When intermetallic Ca2In (Pnma, #62) (-1% biaxial strain in the (001) plane) is calculated with GGA-PBEsol, the lattice constant a is 7.013 Å, the lattice constant b is 5.258 Å, the lattice constant c is 9.886 Å, the density is 3.552 g/cm³, the mean distance to the nearest neighbour is 3.241 Å and the shortest distance from Ca to its first shell of neighbours is 3.204 Å. Measurements on Ca2In (Pnma) find a = 7.275, b = 5.371, c = 9.99 Å (diffraction, on the paper's own axes).
We ran GGA-PBEsol on titanium tantalum silicide (Ti3TaSi8) (Cm, #8) and found that its lattice constant a is 7.033 Å, its lattice constant b is 7.155 Å, its lattice constant c is 6.942 Å, its density is 5.397 g/cm³, its mean distance to the nearest neighbour is 2.488 Å and its β of the conventional cell is 104.7 °.
When CoCuSn2 (P-3m1) (-1.6% biaxial strain in the (11-20) plane) is calculated with GGA-PBEsol, the lattice constant a is 3.945 Å, the lattice constant c is 4.962 Å, the density is 8.789 g/cm³, the mean distance to the nearest neighbour is 2.519 Å, the shortest distance from Cu to its first shell of neighbours is 2.481 Å and the longest distance from Cu to its first shell of neighbours is 2.664 Å.
When α-nickel sulphide (-0.75% uniaxial strain along [1-100]) is calculated with GGA-PBE, the lattice constant a is 3.435 Å, the lattice constant c is 5.197 Å, the density is 5.641 g/cm³, the mean distance to the nearest neighbour is 2.365 Å, the shortest distance from Ni to its first shell of neighbours is 2.365 Å and the longest distance from Ni to its first shell of neighbours is 2.598 Å. Experimentally, unstrained NiS (NiAs type, P63/mmc) has a density of 5.5 g/cm³. Experimentally, unstrained NiS (β, B8, P63/mmc) has a = 3.42, c = 5.3 Å.
We ran PBE+U on CsRb2V2F9 (P63/mmc) and found that its lattice constant a is 6.305 Å and its lattice constant c is 15.14 Å.
We ran GGA-PBEsol on cadmium zirconate (R3c, #161) (-1.5% uniaxial strain along [1-100]) and found that its lattice constant a is 5.494 Å, its lattice constant c is 14.57 Å, its density is 6.517 g/cm³, its mean distance to the nearest neighbour is 2.082 Å, its shortest distance from Cd to its first shell of neighbours is 2.210 Å and its longest distance from Cd to its first shell of neighbours is 2.515 Å.
When bismuth vanadium telluride (BiVTe4) (P2/m, #10) is calculated with GGA-PBEsol, the lattice constant a is 5.983 Å, the lattice constant b is 3.786 Å, the lattice constant c is 7.607 Å, the density is 7.447 g/cm³, the mean distance to the nearest neighbour is 2.742 Å and the β of the conventional cell is 94.59 °.
We ran GGA-PBE on lutetium cobalt germanide (LuCoGe3) (Cmmm, #65) and found that its lattice constant a is 4.077 Å, its lattice constant b is 21.63 Å and its lattice constant c is 4.032 Å.
When indium gallium nitride (InGaN2) (P3m1, #156) is calculated with GGA-PBE, the lattice constant a is 3.398 Å, the lattice constant c is 22.25 Å, the density is 6.345 g/cm³ and the mean distance to the nearest neighbour is 2.033 Å.
We ran GGA-PBEsol on zirconium tantalum carbide (ZrTa6C7) (R-3m, #166) (-1.5% biaxial strain in the (0001) plane) and found that its lattice constant a is 3.112 Å, its lattice constant c is 54.80 Å, its density is 13.67 g/cm³, its mean distance to the nearest neighbour is 2.212 Å, its shortest distance from C to its first shell of neighbours is 2.196 Å and its longest distance from C to its first shell of neighbours is 2.290 Å.
When alpha-chromium sesquioxide is calculated with GGA-PBEsol, the lattice constant a is 4.847 Å, the lattice constant c is 13.74 Å, the density is 5.418 g/cm³ and the mean distance to the nearest neighbour is 1.939 Å. When it is measured, a = 4.954 Å (hexagonal) and the density is 5.21 g/cm³ (specific gravity).
We ran PBE+D3(BJ) on AlB5N5P (P3m1, #156) and found that its lattice constant a is 2.681 Å, its lattice constant c is 19.12 Å, its density is 2.540 g/cm³, its mean distance to the nearest neighbour is 1.602 Å, its shortest distance from B to its first shell of neighbours is 1.548 Å and its longest distance from B to its first shell of neighbours is 1.753 Å.
We ran r²SCAN on HgMg2STe3Zn (Pmm2, #25) (-0.5% biaxial strain in the (001) plane) and found that its lattice constant a is 4.352 Å, its lattice constant b is 8.892 Å, its lattice constant c is 6.143 Å, its density is 5.095 g/cm³, its mean distance to the nearest neighbour is 2.593 Å and its shortest distance from Zn to its first shell of neighbours is 2.495 Å.
We ran GGA-PBE on AgCl6Cs2P (P4/mmm, #123) (at 6 GPa) and found that its lattice constant a is 4.901 Å, its lattice constant c is 10.13 Å, its density is 4.214 g/cm³, its mean distance to the nearest neighbour is 2.614 Å and its mean distance from the P site to its 6 nearest neighbours is 2.407 Å.
We ran GGA-PBE on gallium aluminum nitride (GaAlN2) (P3m1, #156) (+3.6% uniaxial strain along [1-100]) and found that its lattice constant a is 3.251 Å, its lattice constant c is 15.32 Å, its density is 4.535 g/cm³, its mean distance to the nearest neighbour is 1.930 Å, its shortest distance from N to its first shell of neighbours is 1.909 Å and its longest distance from N to its first shell of neighbours is 1.990 Å.
When intermetallic NbMoRu2 (P4/mmm, #123) is calculated with GGA-PBEsol, the lattice constant a is 2.843 Å, the lattice constant c is 7.379 Å, the density is 10.88 g/cm³, the mean distance to the nearest neighbour is 2.698 Å, the shortest distance from Ru to its first shell of neighbours is 2.666 Å and the longest distance from Ru to its first shell of neighbours is 2.843 Å.